wüstite (FeO): theory against experiment

C44
- calculated, DFT (LDA): 84.8 GPa
- calculated, DFT-PBEsol: 33.76 GPa
- calculated, r²SCAN+U: 81.9 GPa
- calculated, PET-OMat-S (machine-learned potential): 49.54 GPa
- calculated, DFT-PBE: 35.37 GPa
- experiment: 45.9 GPa (cubic, single crystal, nonstoichiometric wüstite, zero-pressure value of linear fit below 4.7 GPa, GHz ultrasonic interferometry)
- experiment: 46 GPa (wüstite, single crystal)

Debye temperature
- calculated, r²SCAN+U: 469 K
- calculated, DFT (LDA): 547 K
- experiment: 494 K (rock salt, 298 K, from elastic constants, nonstoichiometric Fe(1-x)O, velocity of sound)
- experiment: 493 K (298 K, from elastic constants)

Formation energy
- calculated, DFT-r2SCAN: -1.259 eV/atom
- calculated, DFT-PBEsol: -0.891 eV/atom
- calculated, rev-vdW-DF2: -1.006 eV/atom
- calculated, LAK: -1.333 eV/atom
- calculated, r²SCAN+D3: -1.27 eV/atom
- calculated, r²SCAN+D4: -1.287 eV/atom
- calculated, PBE+U: -1.46 eV/atom
- calculated, RPBE: -0.779 eV/atom
- calculated, BEEF-vdW: -0.948 eV/atom
- calculated, rVV10: -1.012 eV/atom
- calculated, BEEF-vdW, with its ensemble's spread: -0.922 eV/atom
- calculated, revPBE+D3: -0.827 eV/atom
- calculated, DFT (LDA): -0.965 eV/atom
- calculated, DFT-PBE: -0.871 eV/atom
- experiment: -266 kJ/mol, or -1.38 eV/atom (formation enthalpy, NaCl type)
- experiment: -272 kJ/mol, or -1.41 eV/atom (formation enthalpy, wüstite, 298.15 K, actual composition about Fe0.95O)
- experiment: -271.9 kJ/mol, or -1.409 eV/atom (formation enthalpy, 298 K)
- experiment: -266.9 kJ/mol, or -1.383 eV/atom (formation enthalpy)

C11
- calculated, r²SCAN+U: 313 GPa
- calculated, DFT (LDA): 291 GPa
- calculated, DFT-PBEsol: 316 GPa
- calculated, PET-OMat-S (machine-learned potential): 121.1 GPa
- experiment: 217 GPa (cubic, single crystal, zero-pressure intercept of linear fit below 4.7 GPa, GHz ultrasonic interferometry)

Highest zone-center phonon (calculated without LO-TO splitting)
- calculated, DFT-PBEsol: 272.8 cm⁻¹
- calculated, MACE-MPA-0 (machine-learned potential): 231.3 cm⁻¹
- experiment: 320 cm⁻¹ (rock salt, inelastic neutron scattering)

Density
- calculated, DFT-r2SCAN: 6.145 g/cm³
- calculated, DFT (LDA): 6.552 g/cm³
- calculated, DFT-PBE: 5.96 g/cm³
- calculated, DFT-PBEsol: 6.221 g/cm³
- experiment: 5.7 g/cm³ (wüstite, NaCl type, iron-deficient Fe1-xO)

Lattice constant a
- calculated, DFT-PBEsol: 4.249 Å
- calculated, DFT (LDA): 2.74 Å
- calculated, DFT-PBE: 4.31 Å
- calculated, PBE+U: 3.148 Å
- calculated, DFT-r2SCAN: 4.264 Å
- experiment: 4.29 Å (NaCl type (B1), 299 K)

C12
- calculated, PET-OMat-S (machine-learned potential): 149.2 GPa
- calculated, r²SCAN+U: 122 GPa
- calculated, DFT-PBEsol: 157.8 GPa
- calculated, DFT (LDA): 121 GPa
- experiment: 121 GPa (wüstite, single crystal)

Transverse speed of sound
- calculated, r²SCAN+U: 3.13 km/s
- calculated, DFT (LDA): 3.43 km/s
- experiment: 3.06 km/s (rock salt, polycrystal)

Cohesive energy
- calculated, r²SCAN+rVV10: 5.19 eV/atom
- calculated, DFT-r2SCAN: 4.97 eV/atom
- experiment: 933 kJ/mol, or 4.83 eV per atom (internal energy at 298 K, from thermochemical data)